{"formula": "Fe3Ni(0001)", "sg": "R-3m, rhombohedral", "case": "slab thickness = 6.5 Å", "xc": "DFT-LDA", "electron work function [eV]": 4.5}
{"formula": "PtPbBi6I12", "sg": "R-3, rhombohedral", "case": "Br substituting for I (BrI) (3-fold site), substituted fraction x = 1/24", "xc": "r2SCANh", "theoretical largest E_g near the Fermi energy [eV]": 1.881, "theoretical energy gap between occupied and unoccupied states [eV]": 1.881}
{"formula": "Ti4In2CO", "sg": "P-3m1, trigonal", "xc": "r²SCAN", "cell length a [Å]": 3.104, "unit-cell edge length c [Å]": 14.09}
{"formula": "GeBi4Se7", "sg": "P-3m1, trigonal", "case": "Sn substituting for Bi (SnBi) (site 2 of 2), substituted fraction x = 1/12", "xc": "PET-OMat-S (machine-learned potential)", "remark": "doubtful: it includes the strain energy of another functional's geometry", "ΔE_sub [eV]": 0.1}
{"formula": "Sc2Cu2In", "sg": "P4/mbm", "case": "(100) surface, 7.1 Å film", "xc": "r²SCAN", "electron work function [eV]": 3.6}
{"formula": "Ca4MgGa3", "sg": "P4/mmm, tetragonal", "case": "Al substituting for Ga (AlGa) (site 1 of 3), substituted fraction x = 1/12", "xc": "r2SCAN+SOC", "remark": "doubtful: it includes the strain energy of another functional's geometry", "ΔE_sub [eV]": 0.6}
{"formula": "TaNi7As2", "sg": "I4/mmm, tetragonal", "xc": "MACE-MPA-0 (machine-learned potential)", "formation energy per atom [eV atom⁻¹]": -0.3}
{"formula": "TiPt2Zn2(110)", "sg": "C2/m, monoclinic", "case": "slab thickness = 9.8 Å", "xc": "HSEsol", "remark": "doubtful: it includes the strain energy of another functional's geometry", "specific surface energy [J/m2]": 2.3}
{"formula": "IrCuZnGa", "case": "(100)-cut slab, ca. 10 Å thick, outermost copper exchanged for silver", "xc": "r²SCAN", "electron work function [eV]": 4.5}
{"formula": "Ta4ScV7", "sg": "P2/m", "case": "far pair", "xc": "HSEsol", "remark": "doubtful: the average over energy may be far from the value at the Fermi level itself, and can even change the other way", "electronic DOS in a window of about ±0.4 eV centered on the Fermi energy [states/eV per atom]": 1.037}
{"formula": "La2IrPd3Ga4", "sg": "P-4m2, tetragonal", "case": "neutral Pd on the La site (PdLa), 30 atoms/cell", "xc": "r2SCAN-L", "electronic DOS in a window of about ±0.4 eV centered on the Fermi energy [states/eV per atom]": 0.570}
{"formula": "Sc4S3", "sg": "Cmmm, orthorhombic", "xc": "SG4", "electronic DOS in a window of about ±0.4 eV centered on the Fermi energy [states/eV per atom]": 0.551}
{"formula": "NiBiO4(110)", "sg": "I4_1md, tetragonal", "case": "slab thickness = 4.7 Å", "xc": "r²SCAN", "valence band maximum below the vacuum level [eV]": 7.1}
{"formula": "MgTi2C(11-20)", "sg": "R-3m, rhombohedral", "case": "slab thickness = 9.2 Å", "xc": "TM", "electron work function [eV]": 3.4}
{"formula": "AgBiW2O8", "sg": "I-4", "case": "neutral H interstitial, 24-atom cell", "xc": "DD-RSH-CAM", "theoretical energy gap between occupied and unoccupied states [eV]": 2.559, "M_tot per cell [μ_B]": 1, "maximum atom-resolved spin moment [μ_B]": 0.800}
{"formula": "TaCo4Al5(101)", "sg": "P4/mmm, tetragonal", "case": "slab thickness = 5.6 Å", "xc": "vdW-DF", "remark": "doubtful: it includes the strain energy of another functional's geometry", "specific surface energy [J/m2]": 2.4}
{"formula": "Na2LiCoH6(11-20)", "sg": "P-3m1, trigonal", "case": "slab thickness = 10.0 Å", "xc": "HISS", "theoretical band gap [eV]": 4.6}
{"formula": "CaCuSn", "sg": "P-62m", "case": "(10-10) surface, 12.7 Å film", "xc": "optB88-vdW", "theoretical band gap [eV]": 0.0}
{"formula": "MnPSe4", "sg": "C2/m", "case": "sheet, 2 layers", "xc": "HSE", "electron work function [eV]": 5.4}
{"formula": "Sr2ZnO3", "sg": "Pnma, orthorhombic", "case": "P substituting for O (PO) (site 1 of 3), substituted fraction x = 1/24", "xc": "r²SCAN", "cell length a [Å]": 7.308, "b-axis lattice constant [Å]": 3.528, "unit-cell edge length c [Å]": 13.95, "average distance from the dopant site to its 2 nearest neighbors [Å]": 2.251, "change in average atomic volume [%]": 2.678}
{"formula": "Cd5S2Se3", "sg": "C2, monoclinic", "case": "neutral S on the Se site (SSe) (site 2 of 2), 40 atoms/cell", "xc": "HSE", "average displacement of first-nearest-neighbor atoms away from the defect site [Å]": -0.086, "largest atomic shift in the host crystal [Å]": 0.087}
{"formula": "ZnCd3Hg2S4Se2", "sg": "P1", "xc": "Stillinger-Weber (force field)", "polycrystalline shear modulus in the Voigt-Reuss-Hill approximation [GPa]": 31.61, "aggregate Young's modulus Y (VRH) [GPa]": 81.27, "largest normal-mode wavenumber at the simulation cell's Brillouin-zone center [cm^-1]": 411.1, "excess enthalpy over a mechanical mixture of P1 Cd3Hg3S4Se2 and P1 Zn3Cd3S4Se2 [meV atom⁻¹]": -0.246, "Hill-averaged Poisson ratio": 0.285, "v_L (polycrystal) [km s⁻¹]": 4.177}
{"formula": "LaIrAl6", "sg": "P4/mmm, tetragonal", "case": "Zn substituting for Al (ZnAl) (9-fold site), substituted fraction x = 1/24", "xc": "PET-MAD-S 1.6 (machine-learned potential)", "ΔE_sub [eV]": 0.6}
{"formula": "ε-InSe", "sg": "P-6m2, hexagonal", "lab value": "band gap 1.31 eV (4 K, near-band-edge photoluminescence peak)", "xc": "HSE06+D3(BJ)", "theoretical largest E_g near the Fermi energy [eV]": 1.162, "theoretical energy gap between occupied and unoccupied states [eV]": 1.162}
{"formula": "Fe2PtPd", "sg": "P4/mmm", "xc": "HSE", "theoretical band gap [eV]": 0.0}
{"formula": "W3Mo4(110)", "sg": "C2/m, monoclinic", "case": "slab thickness = 8.6 Å", "xc": "r²SCAN", "electronic DOS in a window of about ±0.2 eV centered on the Fermi energy [states/eV per atom]": 0.770}
{"formula": "FrCsKNbO4", "sg": "I-4", "xc": "HSE", "formation energy per atom [eV atom⁻¹]": -2.2}
{"formula": "Ti5Si4", "sg": "P4_12_12, tetragonal", "case": "Ga substituting for Si (GaSi) (site 2 of 2), substituted fraction x = 1/16", "xc": "GGA-PBEsol", "ΔE_sub [eV]": 0.9}
{"formula": "Hf3ZrN2", "sg": "P-3m1, trigonal", "case": "neutral Zr self-interstitial (Zr(i)), 36 atoms/cell", "xc": "SG4", "electronic DOS in a window of about ±0.4 eV centered on the Fermi energy [states/eV per atom]": 0.582}
{"formula": "TaNbW2(110)", "sg": "P4/mmm, tetragonal", "case": "slab thickness = 11.3 Å", "xc": "r²SCAN", "electronic DOS in a window of about ±0.2 eV centered on the Fermi energy [states/eV per atom]": 0.772}
{"formula": "W2RuSe4", "sg": "P-1, triclinic", "xc": "GW (G0W0@r2SCAN)", "theoretical minimum vertical band gap [eV]": 1.255}
{"formula": "MnRh2Ga", "sg": "Fm-3m, cubic", "xc": "HISS", "net magnetization [Bohr magnetons per atom]": 1.2}